DFT results

formula & space group & system & expt. & functional & remark & result \\
\hline
NaSbS2 & - & (001) film, about 11 Å thick, with Tl for the outermost Na & - & optB88-vdW & - & calculated bandgap 0.26 eV \\
Ga2Te5 & C2/m & sheet, 1 layer & Ga2Te5 (I4/m): smallest direct gap = 1.36 eV (film, optical absorption corrected for scattering) & r2SCAN+D4 & - & calculated bandgap 1.14 eV \\
Mo₆Nb₂Ti & P-1 & (001) surface, film thickness 15.1 Å & - & HISS & doubtful: it includes the strain energy of another functional's geometry & surface formation energy 3.38 J/m2 \\
SnAl₂PbO₆ & Amm2 & - & - & DD-RSH-CAM & - & calculated bandgap 3.06 eV \\
TiNbW2N4 & Amm2 & O substituting for N (next to 2 Nb, 1 Ti and 3 W), 1 in 12 & - & r2SCAN & - & mean density of states in a window of roughly ±0.4 eV centred on EF 0.348 states/eV per atom \\
PtTeSe₄ & - & neutral selenium monovacancy (VSe) (next to 2 Pt and 1 Te) in a sheet, supercell of 36 atoms & - & r2SCAN & - & geometric thickness (center to center of the outermost atoms) 3.216 Å; average outward movement of the atoms coordinating the defect site -0.062 Å; largest host-atom relaxation distance 0.329 Å \\
Al₄InP₄As & R3m & (11-20) surface, film thickness 5.9 Å & - & PBEsol+D3(BJ) & - & ionization potential 5.36 eV \\
LiNaCs₂TeSe & I2₁2₁2₁ & - & - & PET-OMat-S+D3(BJ) (machine-learned potential) & - & polycrystalline shear wave velocity 1.472 km s⁻¹; Debye temperature derived from elastic moduli 151.3 K \\